When the Co-Ru compound CoRu in P63/mmc, No. 194 is calculated with BLYP, the transverse acoustic velocity v_T in polycrystalline form is 3.226 km s⁻¹ and the Debye temperature derived from elastic moduli is 455.3 K.
When zinc metasilicate in R32, No. 155 (uniaxial strain ∥ [0001]: +3.6%) is calculated with GGA-PBE, the cell length a is 4.939 Å, the lattice parameter c is 13.36 Å, the ρ is 4.994 g/cm³, the mean nearest-neighbour distance is 1.866 Å, the shortest bond length from Si to its first coordination sphere is 1.813 Å and the maximum first-shell Si–neighbour separation r_max is 1.883 Å. As measured, unstrained ZnSiO3 (amorphous) has a density of 3.86 g/cm³ (glass).
When dilithium oxide in Pn-3m, No. 224 is calculated with PBE+D3, the min. optical phonon freq. at Γ (imag. as negative) is -132.9 cm^-1.
We ran AM05+SOC on Heusler TaRu2Al in Fm-3m, No. 225 and found that its density of states within about 0.2 eV of the Fermi energy is 0.039 states/eV per atom.
When SnPtSSe3 in Pm, No. 6 is calculated with r2SCAN+D3(BJ), the calculated smallest direct gap is 1.022 eV.
We ran r²SCAN on PbSnSSe in Amm2 (at 6 GPa) and found that its maximum first-shell Pb–neighbour separation r_max is 2.930 Å and its volumetric strain is -11.82 %.
We ran PBE+D3(BJ) on CdZnTe2 in P3m1 (-0.8% biaxial strain in the (0001) plane) and found that its conduction-band effective mass is 0.08 mₑ.
When ordered Sn0.5Ge0.5Te in R-3m, No. 166 is calculated with PET-MAD-S 1.6 (machine-learned potential), the V/N is 29.5 A^3/atom.
When the La-Au-Zn compound La2AuZn in P4/mmm, No. 123 is calculated with GGA-PBE, the V/N is 26.9 A^3/atom.
We ran BLYP on HfZr2TiN4 in Fmmm and found that its V/N is 12.0 A^3/atom.
When titanium disilicide in Immm, No. 71 is calculated with r²SCAN (remark: doubtful: it includes the strain energy of another functional's geometry), the ΔE relative to Fddd is 173.0 meV/atom.
We ran SevenNet-l3i5 (machine-learned potential) on Mg2SnGeO6 in R3, No. 146 (remark: without LO-TO splitting) and found that its highest Γ-point phonon frequency is 677 cm^-1.
We ran GGA-PBE on nickeline (NiAs) in P63/mmc (at 10 GPa) and found that its density of states within about 0.2 eV of the Fermi energy is 0.531 states/eV per atom, its average Fermi velocity is 5.652 10⁵ m/s, its isotropically averaged Drude plasma energy is 6.629 eV, its intraband plasma frequency ω_p (E ∥ ab) is 6.591 eV, its Drude ħω_p (c-axis component) is 6.704 eV and its product of resistivity and electron mean free path, averaged over directions is 8.284 10⁻¹⁶ Ω m².
We ran r2SCAN+D3(BJ)-ATM on WSnS3Se in P3m1, No. 156 and found that its formation energy is -0.46 eV per atom.
We ran GGA-PBEsol on the Ag-Al compound AgAl3 in Pm-3m, No. 221 and found that its V/N is 16.5 A^3/atom.
When Si2GeN4 in P21/m, No. 11 is calculated with HSE03, the calculated smallest direct gap is 4.919 eV.
We ran GGA-PBEsol on TaVC2 (tantalum vanadium carbide) in R-3m, No. 166 (remark: doubtful: it includes the strain energy of another functional's geometry) and found that its formation energy is -0.55 eV per atom.
When ordered WS0.75Se1.25 in P3m1, No. 156 (biaxial ε_∥ = +2%, (0001) plane) is calculated with PBE+D3(BJ), the ε_⊥ (normal to the (0001) plane) is -0.700 %.
We ran PET-OMat-S (machine-learned potential) on Al7GaN4P4 in Pm, No. 6 (under 2 GPa pressure) and found that its V/N is 15.0 A^3/atom.
When paraelectric lithium metatantalate is calculated with SevenNet-0 (machine-learned potential), the V/N is 11.0 A^3/atom. In the lab, LiTaO3 (R3c) shows a volume of 10.57 Å³/atom (293 K, diffraction).
When RbSr2AsI2 in P-6m2, No. 187 is calculated with GGA-PBEsol, the hole effective mass (harmonic mean over directions) is 0.765 mₑ, the Hill shear modulus is 13.12 GPa, the Young's modulus (Voigt–Reuss–Hill average) is 33.14 GPa, the elastic stiffness coefficient c11 is 39.36 GPa and the elastic stiffness coefficient c12 is 18.21 GPa.
When SnCuO2 in P4mm is calculated with DFT-LDA (remark: doubtful: it relaxed to a cell whose proportions differ from the given one's by over 8%), the formation energy is -1.08 eV per atom.
When Li4Cu2Mn2O7 in C2/m is calculated with r²SCAN, the magnetic moment is 0.50 μB per atom.
We ran PET-OMat-S (machine-learned potential) on the Al-Mo compound Al2Mo in Fm-3m, No. 225 and found that its formation energy is 0.45 eV per atom.